Computed values

Within GGA-PBE, LiVOS (space group P3m1) is found to have a mean Fermi speed of 2.455 10⁵ m/s.
Within optB88-vdW, ZrWS4 (space group P2/m, no. 10) is found to have an average volume per atom of 20 Å^3/atom.
spinel MgTi2O4 (+2% biaxial strain parallel to (001)) was studied in r²SCAN, where its near-Fermi-level density of states (DOS, window half-width ≈ 0.4 eV) equals 0.442 states/eV per atom, its near-E_F spin polarization equals 80.07 %, its largest on-site spin moment equals 0.824 μ_B, its E_strain equals 5.560 meV atom⁻¹ and its average in-plane stress (tensile positive) equals 4.239 GPa.
rutile VO2 (space group P42/mnm) (spins ferromagnetic) was studied in PW91, where its average volume per atom equals 10 Å^3/atom. When VO2 (P42/mnm) is measured, the volume is 9.77 Å³/atom (diffraction).
Fe3Sb (space group Pm-3m, no. 221) was studied in GGA-PBE, where its lowest zone-center optical phonon frequency (negative if imaginary) equals 117.5 1/cm.
AgCdInSb2 (space group Cmc21, no. 36) (-1% biaxial strain parallel to (001)) was studied in GGA-PBE, where its a-axis lattice constant equals 4.261 Å, its lattice parameter b equals 17.08 Å, its lattice parameter c equals 7.167 Å, its calculated density equals 7.368 g cm⁻³, its mean nearest-neighbour (NN) spacing equals 2.924 Å and its minimum first-shell distance around In equals 2.979 Å.
Fe (space group Fm-3m, no. 225) was studied in LDA (remark: doubtful), where its bulk modulus B equals 345 GPa. Experimentally, Fe (Im-3m) has a bulk modulus of 168.3 GPa (isothermal).
WMoSe4 (space group Pmmn, no. 59) (uniaxial [010] strain of -0.5%) was studied in PBE+D3(BJ), where its lowest zone-center optical phonon frequency (negative if imaginary) equals 28.96 1/cm.
AsPN2Cl4 (space group Cm, no. 8) was studied in PET-OMat-S+D3(BJ) (machine-learned potential) (remark: without LO-TO splitting), where its ω_max(Γ) equals 1080 1/cm.
Within PBEsol+D3, SnSiC2 (space group R3m, no. 160) (remark: without LO-TO splitting) is found to have an ω_max(Γ) of 822 1/cm.
Within r²SCAN, alpha-Sn (space group Fd-3m) is found to have an average volume per atom of 35 Å^3/atom. As measured, Sn (Fd-3m) has a volume of 34.19 Å³/atom (diffraction).
Within MACE-MPA-0 (machine-learned potential), InS (space group Fm-3m) is found to have a bulk modulus B of 53 GPa.